CuAg$_4$Ba$_2$Ge$_3$ [P-4m2, #115], biaxial ε$_∥$ = +1%, (001) plane by PBEsol → atomic volume 22 Å^3/atom
CrMo$_2$S$_2$Se$_4$ [P3m1, #156] by r²SCAN+rVV10 (remark: not the ground state; doubtful) → atomic volume 20 Å^3/atom
Hf2NbFe4Ge4 [Immm], no spin by r²SCAN → atomic volume 14 Å^3/atom
Ga$_5$IrHf [P4/mmm, #123] by PET-MAD-S 1.6 (machine-learned potential) → atomic volume 17 Å^3/atom
NiRh$_2$Ru$_7$ [P3m1, #156] by HSE06 → atomic volume 13 Å^3/atom
ordered InP$_{0.25}$As$_{0.25}$Sb$_{0.5}$ [Ama2, #40] by PET-OMAD-S (machine-learned potential) → atomic volume 31 Å^3/atom
In$_6$Se$_5$S [P3m1, #156] by rev-vdW-DF2 → atomic volume 29 Å^3/atom
ordered AgGe$_{0.5}$Si$_{0.5}$Te$_2$ [Fmm2, #42], +1% strain applied along the [001] axis by PBEsol → atomic volume 30 Å^3/atom
UB$_2$C [R-3m, #166] by LDA → atomic volume 10 Å^3/atom
AgFe$_3$Ti$_8$ [P4/mmm, #123] by PET-OMat-S (machine-learned potential) → atomic volume 15 Å^3/atom
GaBP$_2$ [P3m1, #156], biaxial ε$_∥$ = -0.8%, (11-20) plane by PBEsol → atomic volume 15 Å^3/atom
Ni$_6$Mn [C2/m, #12] by PBEsol → atomic volume 11 Å^3/atom
orthorhombic tridymite (SiO$_2$) [C222$_1$, #20], -1% strain applied along the [100] axis by MS-B86bl → atomic volume 16 Å^3/atom [lab value: unstrained SiO2 (C2221): volume 15.08 Å³/atom (diffraction)]
NbSe2 [Pa-3] by r²SCAN+D3(BJ) → atomic volume 21 Å^3/atom [lab value: NbSe2 (P-6m2): volume 22.24 Å³/atom (diffraction)]
CuAl8 [I4/mmm] by PBEsol → atomic volume 16 Å^3/atom
AuFe [Pm-3m, #221] by r²SCAN (remark: not the ground state) → atomic volume 15 Å^3/atom
Pt$_2$NbLi [P4/mmm, #123], biaxial ε$_∥$ = +2%, (001) plane by r²SCAN → atomic volume 15 Å^3/atom
NbTi$_3$N$_2$ [Imma, #74] by SevenNet-l3i5 (machine-learned potential) → atomic volume 13 Å^3/atom
CoRu$_3$WSi$_5$ [P4mm, #99], biaxial ε$_∥$ = +1.2%, (001) plane by PBEsol → atomic volume 12 Å^3/atom
C6H6BFO2 [P21/c], +2% biaxial strain in the (010) plane by HSE06+D3 → atomic volume 10 Å^3/atom [lab value: unstrained C6H6BFO2 (P21/c): volume 9.74 Å³/atom (100 K, diffraction)]
MoF6 [P-31m] by LDA → atomic volume 12 Å^3/atom [lab value: MoF6 (Pnma): volume 14.84 Å³/atom (diffraction)]
Ru$_3$Nb$_3$Ge$_2$Si [P31m, #157] by PET-OMat-S (machine-learned potential) → atomic volume 15 Å^3/atom
AuMn$_3$Ta$_2$ [P6$_3$/mmc, #194] by MACE-MPA-0 (machine-learned potential) → atomic volume 14 Å^3/atom
In$_2$Ca$_3$O$_6$ [I4/mmm, #139] by HSE06 → atomic volume 14 Å^3/atom
Na$_4$TeO$_5$ [I4, #79], biaxial ε$_∥$ = -0.5%, (110) plane by r²SCAN → atomic volume 13 Å^3/atom [lab value: unstrained Na4TeO5 (P-1): volume 11.88 Å³/atom (diffraction)]
AlMn$_2$B$_2$ MAB phase, biaxial ε$_∥$ = -1.2%, (001) plane by HSE06 → atomic volume 9 Å^3/atom [lab value: unstrained AlMn2B2 (Cmmm): volume 9.35 Å³/atom (diffraction)]
KTaO3 [Pm-3m], -1% biaxial strain in the (110) plane by r²SCAN → atomic volume 13 Å^3/atom [lab value: unstrained KTaO3 (Pm-3m): volume 12.69 Å³/atom (298 K, diffraction)]
AlCr$_2$Ta$_2$C$_3$ [P6$_3$/mmc, #194], biaxial ε$_∥$ = +0.5%, (0001) plane by PET-OMat-S (machine-learned potential) → atomic volume 12 Å^3/atom
Fe4Ni2CdGa [P-4m2] by r²SCAN → atomic volume 13 Å^3/atom
LuFeSi [P4/nmm] by r²SCAN → atomic volume 16 Å^3/atom
In2Ga5PSb6 [R3m], +2.4% uniaxial strain along [0001] by r²SCAN → atomic volume 30 Å^3/atom
Pd$_5$Pt [C2/m, #12] by r²SCAN → atomic volume 15 Å^3/atom